DFT results

With DFT-LDA, we obtain for the (11-20) face of hexagonal ClCs6IO2 [P-6m2] (16.2 Å thick) a computed energy gap of 1.00 eV.
Calculations on the (110) surface of MoReS2Te2 [Imm2] (15.1 Å film) with GGA-PBEsol yield a computed energy gap of 0.00 eV.
Calculations on a nanosheet of CdI2-type magnesium dibromide (2 monolayers) with HSE06 hybrid DFT yield a computed energy gap of 5.90 eV. Experiment gives bulk MgBr2 (P-3m1) a band gap of 8.2 eV.
With HSE06@PBE, we obtain for rock-salt lithium bromide a computed energy gap of 6.10 eV. In the lab, it shows a band gap of 7.6 eV (rock salt, mostly low-temperature values).
With HSE06@PBE, we obtain for the (11-20) face of rhombohedral CdS2Zn [R3m] (5.9 Å thick) a computed energy gap of 3.07 eV.
With AM05, we obtain for rhombohedral CuZn [R-3m] a computed energy gap of 0.00 eV. Experiment gives CuZn (Pm-3m) a band gap of 0 eV (metallic, no gap).
Calculations on monoclinic Cd2GeLi4O8Si [C2] with revTPSS yield a computed energy gap of 2.68 eV.
With HSE06 hybrid DFT, we obtain for monoclinic sodium metaantimonite (NaSbO2) [C2/c] a computed energy gap of 2.42 eV.
With rev-vdW-DF2, we obtain for a nanosheet of α-germanium(II) selenide (2 monolayers) a computed energy gap of 1.00 eV. As measured, GeSe (Pnma) has a band gap of 1.26 eV (nanostructure, 4 layers, diffuse reflectance).
With HSE06 hybrid DFT, we obtain for the (0 0 1) face of orthorhombic caesium triiodide (CsI3) [Pnma] (10.1 Å thick) a computed energy gap of 2.72 eV. Experimentally, bulk CsI3 (Pnma) has a band gap of 1.79 eV (single crystal).
With HSE06@PBE, we obtain for the (1 0 0) face of α-LiNOSi (5.2 Å thick) a computed energy gap of 4.75 eV.
With optB88-vdW, we obtain for a nanosheet of trigonal CdH2O2 [P-3m1] (2 monolayers) a computed energy gap of 2.06 eV. In experiments on CdH2O2 (P-3m1), the band gap is 4.45 eV (nanostructure, 40 nm, optical absorption).
Calculations on the (11-20) face of rhombohedral InN2Sc [R-3m] (9.9 Å thick) with HSE06 hybrid DFT yield a computed energy gap of 1.30 eV.
With HSE06 hybrid DFT, we obtain for Se [P3121] a computed energy gap of 1.11 eV. In the lab, it shows a band gap of 1.8 eV (298 K).
Calculations on a (110)-oriented slab of boron monophosphide (BP) (slab thickness of about 11 Å) with PBE0@PBE yield a computed energy gap of 1.68 eV.
With PBEsol+D3, we obtain for a nanosheet of orthorhombic diantimony triselenide (Sb2Se3) [Pnma] (4 monolayers) a computed energy gap of 0.73 eV. In the lab, bulk Sb2Se3 (Pnma) shows a band gap of 1.2 eV (300 K).